DFT results

* Al1 In1 N1 Sb1 [P3m1, trigonal]: RPA@r2SCAN E_f -0.07 eV atom⁻¹
* Pt3Pd2Cu [P-3m1]: DFT (r2SCAN) volume per atom 14.6 A^3/atom
* TiSiC2 [R3m], R3m order with 38% unlike pairs: DFT (PBEsol) me* 0.92 m₀
* Al3 Hf3 Ni2 Rh1 [P-62m, hexagonal]: r2SCAN-L volume per atom 16.0 A^3/atom
* As1 Cu1 Se4 [C2/c, monoclinic]: AM05 (remark: doubtful: it includes the strain energy of another functional's geometry) E_f 0.05 eV atom⁻¹
* Ga4 Mn1 [Im-3m, cubic]: MACE-MPA-0 (machine-learned potential) E_f -0.21 eV atom⁻¹
* orthorhombic MnCoSi, +1% biaxial strain in the (001) plane: DFT (PBEsol) lattice constant a 5.674 angstrom, b lattice parameter 3.650 angstrom, unit-cell edge length c 6.754 angstrom, mass per unit volume 6.740 g/cm³, mean nearest-neighbour distance 2.315 angstrom, min. Si–1NN distance 2.235 angstrom [expt.: MnCoSi (Pnma): a = 5.819, b = 3.691, c = 6.853 Å (diffraction, on the paper's own axes)]
* Re1 S2 Se2 W1 [P3m1, trigonal]: r2SCAN+D3(BJ) E_f -0.52 eV atom⁻¹
* Fe6 S1 Se1 Te1 [Cm, monoclinic]: DFT (PBEsol) volume per atom 14.5 A^3/atom
* F6 Mo1 Ra1 [R-3m, rhombohedral], +2% biaxial strain in the (11-20) plane, other dimensions held: r2SCANh maximum atom-resolved spin moment 1.720 Bohr magnetons
* Fe6GaSn [P-6m2]: DFT (r2SCAN) E_f 0.00 eV atom⁻¹
* LuIrFeB2 [I-4m2]: DFT (r2SCAN) E_f -0.52 eV atom⁻¹
* Li2 Mg1 S4 Sn1 [Pc, monoclinic]: MACE-MPA-0 (machine-learned potential) GH 16.76 GPa, Young's modulus (Voigt–Reuss–Hill average) 43.21 GPa, Poisson's ratio (Voigt–Reuss–Hill average) 0.289, speed of sound (longitudinal, polycrystalline) 4.663 km/s, S-wave velocity of the polycrystalline material 2.542 km/s, Debye temperature from elastic constants 297.6 K
* I4 Mg1 V1 [C2/m, monoclinic], spins parallel: PBEsol+SOC maximum atom-resolved spin moment 2.637 Bohr magnetons, maximum absolute local orbital moment 0.025 Bohr magnetons
* bct Sn [I4/mmm]: DFT (r2SCAN) bulk elastic modulus 49 GPa [expt.: bulk modulus = 56.65 GPa (body-centered tetragonal, high-pressure phase, extrapolated to zero pressure, diamond anvil XRD)]
* Cr3Mn4 [I4/mmm]: vdW-DF-cx DOS near EF (about ±0.2 eV) 1.307 states/eV per atom
* Al6 La1 Lu1 Mn2 [Fm-3m, cubic]: DFT (PBEsol) DOS near EF (about ±0.2 eV) 0.374 states/eV per atom, GH 47.49 GPa, Young's modulus (Voigt–Reuss–Hill average) 121.8 GPa, elastic tensor component C11 244.6 GPa, elastic tensor component C12 17.33 GPa, elastic tensor component C44 24.02 GPa
* Fe1 Pb1 Sn1 [Ima2, orthorhombic]: DFT (PBEsol) volume per atom 19.7 A^3/atom
* LaPdSi2 [Cmcm]: DFT (r2SCAN) distance from silicon to the furthest atom in its first coordination sphere 2.474 angstrom
* Ga2 N1 Sb1 [P3m1, trigonal], at 10 GPa: TPSS volume per atom 16.6 A^3/atom
* NaLiMgZrSe4 [P2/m]: SCAN hole effective mass (harmonic mean over directions) 0.495 m₀
* C3Te2 [Cmce], at 2 GPa: rev-vdW-DF2 volume per atom 20.3 A^3/atom
* hexagonal yttrium disilicide: BLYP volume per atom 20.4 A^3/atom [expt.: volume = 17.53 Å³/atom (diffraction)]
* Mg2TeO5 [C2/c]: DFT (PBEsol) E_f -2.04 eV atom⁻¹